Computed values

| Compound | Symmetry | System | Theory | Remark | Result | lab value |
|---|---|---|---|---|---|---|
| Fe4Si3Ge3 | C222 | -0.75% uniaxial strain along [001] | r²SCAN | - | a-axis length 7.616 Å; cell length b 7.654 Å; c-axis lattice parameter 8.569 Å; crystallographic density D$_x$ 6.988 g cm⁻³; average nearest-neighbour interatomic distance 2.252 Å; minimum first-shell distance around Fe 2.228 Å | - |
| ordered Rb$_{1.5}$Na$_{0.5}$S | P$\bar{4}$m2, no. 115 | - | PET-OMat-S (machine-learned potential) | - | volume 36.4 Å3/atom | - |
| CaTiGe$_2$O$_7$ | C2, no. 5 | biaxial ε$_∥$ = -0.5%, (001) plane | HSE06+BSE | - | binding energy of the lowest Q = 0 exciton 1.181 eV; energy of the lowest optically active exciton 3.977 eV; refractive index at λ = 589 nm from the Bethe–Salpeter equation 2.099 | - |
| Ga$_6$AlP$_6$As | R3m, no. 160 | - | GGA-PBEsol | - | E$_f$ -0.41 eV/atom | - |
| WSe2 | P-6m2 | at 4 GPa | GW (G0W0@PBEsol) | - | calculated min. direct gap 2.278 eV | WSe2 (P63/mmc): smallest direct gap 1.69 eV (as the energy of the A exciton, extrapolated to 0 K, by reflectance contrast spectroscopy, on a flake 20 nm thick) |
| Pt7Ni5 | Pmm2 | - | PET-OMat-S (machine-learned potential) | - | E$_f$ -0.06 eV/atom | - |
| MgPtGa | P6$_3$/mmc, no. 194 | - | r²SCAN | - | crystallographic density D$_x$ 9.905 g cm⁻³; average nearest-neighbour interatomic distance 2.654 Å; a-axis length 4.369 Å; c-axis lattice parameter 5.865 Å; min. NN distance for Pt 2.522 Å | - |
| RbBrI$_6$ | C2/m, no. 12 | lattice parameters set to CsBrI$_6$ values | GGA-PBEsol | - | photon energy at which the absorption coefficient reaches 10 μm⁻¹ 1.499 eV; reflectance at 589 nm 43.83 %; refractive index at a wavelength of 589 nm 3.679; refractive index at a wavelength of 193 nm 2.181; extinction coefficient κ (λ = 193 nm) 0.948 | - |
| Ag$_2$ZnSnSe$_3$Te | Cm, no. 8 | - | N12 | without LO-TO splitting | highest phonon wavenumber at q = 0 (without LO–TO splitting) 217 cm^-1 | - |
| TiMnCo$_4$ | F$\bar{4}$3m, no. 216 | - | MACE-MPA-0 (machine-learned potential) | - | longitudinal acoustic velocity (polycrystalline average) 5.812 km/s; polycrystalline shear wave velocity 3.054 km/s; Debye temperature from elastic wave velocities 440.6 K | - |
| C$_7$H$_5$IO$_2$ | P2$_1$, no. 4 | under 4.5 GPa pressure | HSE06+D3(BJ) | doubtful | effective mass of electrons 1.69 m₀ | - |
| Rb$_3$MnO$_4$ | I$\bar{4}$2m, no. 121 | under 1 GPa pressure | mBEEF | - | maximum site-projected spin moment 1.680 Bohr magnetons | - |